First-principles data

formula; symmetry; theory; remark; result; measured
ordered In0.25Ga0.75As; P-43m, no. 215; HSE06; -; "calculated smallest direct band-gap energy Eg,dir 1.00 eV; calculated band gap with SOC 0.88 eV; calculated SOC-corrected minimum direct gap 0.88 eV"; In0.25Ga0.75As (alloy, F-43m): band gap 1.18 eV (film, strained on GaAs, optical measurement)
PdTeO3; C2/m; HSE06; -; "calculated smallest direct band-gap energy Eg,dir 2.81 eV; calculated band gap with SOC 2.52 eV; calculated SOC-corrected minimum direct gap 2.77 eV"; -
TlHgIBr2; P21/m; HSE06; -; "calculated smallest direct band-gap energy Eg,dir 3.07 eV; calculated band gap with SOC 2.79 eV; calculated SOC-corrected minimum direct gap 2.88 eV"; -
CuZnCoF6; C2/c, no. 15; HSE06; -; calculated smallest direct band-gap energy Eg,dir 3.33 eV; -
Ba2TmMoO6; I4/mmm, no. 139; HSE06; 4f levels left out; calculated smallest direct band-gap energy Eg,dir 1.19 eV; -
alpha-iron(II) sulfate; -; HSE06; -; calculated smallest direct band-gap energy Eg,dir 3.94 eV; -
Sr8P5Br; I-4, no. 82; r²SCAN+rVV10; -; calculated smallest direct band-gap energy Eg,dir 1.90 eV; -
BiCl2F; Immm; HSE06; -; "calculated smallest direct band-gap energy Eg,dir 4.05 eV; calculated band gap with SOC 2.76 eV; calculated SOC-corrected minimum direct gap 3.15 eV"; -
KNiPO4; Pna21; HSE06; -; calculated smallest direct band-gap energy Eg,dir 4.75 eV; -
RbSrFe2Br8; P1; HSE06; -; calculated smallest direct band-gap energy Eg,dir 1.53 eV; -
CsRbSiTeSeS; C2/m, no. 12; r²SCAN+rVV10; -; "calculated smallest direct band-gap energy Eg,dir 2.54 eV; calculated band gap with SOC 2.31 eV"; -
C6H8MnO4S2; P21212, no. 18; r²SCAN+rVV10; -; calculated smallest direct band-gap energy Eg,dir 3.14 eV; -
Ra2NH; P-3m1, no. 164; HSE06; -; "calculated smallest direct band-gap energy Eg,dir 2.37 eV; calculated band gap with SOC 1.72 eV; calculated SOC-corrected minimum direct gap 2.25 eV"; -
vanadium(V) oxide; Pnma, no. 62; HSE06; -; "calculated smallest direct band-gap energy Eg,dir 3.73 eV; calculated band gap with SOC 3.56 eV"; V2O5 (Pmmn): smallest direct gap 2.3 eV (powder, diffuse reflectance), band gap 2.34 eV
Na2NdAcTe4; P2/m, no. 10; HSE06; 4f levels left out; "calculated smallest direct band-gap energy Eg,dir 2.00 eV; calculated band gap with SOC 1.71 eV; calculated SOC-corrected minimum direct gap 1.74 eV"; -
Rb2Li3GaS4; Ibam, no. 72; r²SCAN; -; calculated smallest direct band-gap energy Eg,dir 3.90 eV; -
Na2Ag2CuCl6; C2/m, no. 12; HSE06; -; calculated smallest direct band-gap energy Eg,dir 1.73 eV; -
Rb2CeYS4; P2/m, no. 10; HSE06; -; calculated smallest direct band-gap energy Eg,dir 2.87 eV; -
C8H8O14P2Sn4; P21/c, no. 14; HSE06; -; "calculated smallest direct band-gap energy Eg,dir 3.70 eV; calculated band gap with SOC 3.66 eV; calculated SOC-corrected minimum direct gap 3.70 eV"; -
Na3NdTb2Se6; C2/m, no. 12; HSE06; 4f levels left out; calculated smallest direct band-gap energy Eg,dir 3.02 eV; -
Na5SiAs3; P21/c, no. 14; HSE06; -; "calculated smallest direct band-gap energy Eg,dir 1.63 eV; calculated band gap with SOC 1.60 eV"; -
copper oxyselenite; P21/c, no. 14; HSE06; -; calculated smallest direct band-gap energy Eg,dir 3.56 eV; Cu2O(SeO3) (P213): optical gap 2.5 eV (roughly, the onset of charge-transfer excitations, at 15 K, by spectroscopic ellipsometry, on a single crystal)
AgAuSe4; P21/m; HSE06; -; "calculated smallest direct band-gap energy Eg,dir 1.20 eV; calculated band gap with SOC 0.44 eV; calculated SOC-corrected minimum direct gap 1.22 eV"; -
K3BiSc2Se6; C2/m, no. 12; r²SCAN+rVV10; -; "calculated smallest direct band-gap energy Eg,dir 2.58 eV; calculated band gap with SOC 2.18 eV"; -